Calculated properties

| Crystal | Symmetry | System | Theory | Remark | Result | measured |
|---|---|---|---|---|---|---|
| PdAg2Mg6 | P-3m1, #164 | fixed Mg6Rh2Pd cell | PBEsol | - | phonon-limited basal-plane resistivity at 300 K 3.790 μΩ·cm; ρ_c (phonon-limited, 300 K) 4.821 μΩ·cm; EPC constant λ 0.186; conduction-electron mean free path at 300 K 26.16 nm | - |
| Mo6NbV | P4/mmm, #123 | - | r2SCAN | - | mean density of states in a window of roughly ±0.2 eV centred on E_F 0.484 states/eV per atom | - |
| Ga2ZnGeN4 | I-42m, #121 | ε_biax = +1.5% in the (001) plane | AK13 | - | calculated smallest direct gap 2.244 eV | unstrained Ga2ZnGeN4 (alloy, P63mc): band gap = 3.02 eV |
| Ir3Nb2Mg | P4/mmm, #123 | - | r2SCAN | - | heat of formation -0.55 eV per atom | - |
| AlLiS2 | P-4m2, #115 | - | r2SCAN+D3(BJ) | - | average volume per atom 19.3 Å^3/atom | - |
| L12 Pt3Sn | Pm-3m, #221 | - | LDA | - | mean density of states in a window of roughly ±0.4 eV centred on E_F 0.330 states/eV per atom | - |
| Ni5V | Cmmm, #65 | - | r2SCAN | - | mean density of states in a window of roughly ±0.2 eV centred on E_F 1.072 states/eV per atom | - |
| Y4MgSe7 | Cm, #8 | +3% [010] uniaxial strain | DD-RSH-CAM | - | calculated smallest direct gap 2.263 eV | - |
| SrIr2As2 | I4/mmm | - | HSE06 | - | min. optical phonon freq. at Γ (imag. as negative) 89.23 cm⁻¹ | - |
| In6Sb2SeS3 | Amm2, #38 | - | PBEsol | doubtful: the cell and its end members may not have kept one structure | energy of mixing ΔE_mix (reference states: In3SbSe2 and In3SbS2, both in space group I4/mmm) 1.245 meV per atom | - |
| Al2In3P2Sb3 | R3m, #160 | ε_biax = -1.5% in the (0001) plane | HSE06 | - | calculated band gap E_g 0.32 eV | - |
| AlYO2S | P4mm, #99 | - | r2SCAN | doubtful | hole conductivity effective mass (directional harmonic mean) 0.819 m_e | - |
| InPt | R-3m, #166 | - | HSE06 | - | calculated band gap E_g 0.00 eV | - |
| ZrYAs2 | R-3m, #166 | fixed YZrP2 cell | r2SCAN | - | min. optical phonon freq. at Γ (imag. as negative) 160.3 cm⁻¹ | - |
| Ti3Co | Immm | - | MEAM (force field) | doubtful: it relaxed to a cell whose proportions differ from the given one's by over 8% | average volume per atom 15.0 Å^3/atom | - |
| AlZr2Hf | P4/mmm, #123 | - | rVV10 | - | average volume per atom 21.0 Å^3/atom | - |
| C15 NbCo2 | Fd-3m | +1% biaxial strain in the (001) plane | PBEsol | - | mean density of states in a window of roughly ±0.2 eV centred on E_F 1.591 states/eV per atom; strain energy 3.194 meV per atom; mean in-plane stress (negative in compression) 3.973 GPa | - |
| CuCaGeH | P4/nmm, #129 | - | r2SCAN | - | average volume per atom 15.7 Å^3/atom | - |
| AlSc3N4 | Pm-3m, #221 | under 2 GPa pressure | LC-ωPBE | - | calculated smallest direct gap 6.309 eV | - |
| LiLa2AuO2Se2 | P-4m2 | - | PBEsol | - | m_e* 0.25 m_e | - |
| Mg5S4Te | I-4m2, #119 | ε_biax = +2.25% in the (001) plane | PBEsol | - | average volume per atom 24.6 Å^3/atom | - |
| Hf2ZrS3Se3 | P3m1, #156 | - | EV93 | - | calculated band gap E_g 0.86 eV | - |
| SnPb7S8 | Fm-3m, #225 | - | GW (G0W0@r2SCAN) | - | calculated smallest direct gap 0.188 eV | - |
| AlTa2C MAX phase | P63/mmc, #194 | - | OFR2 | - | mean density of states in a window of roughly ±0.2 eV centred on E_F 0.327 states/eV per atom | - |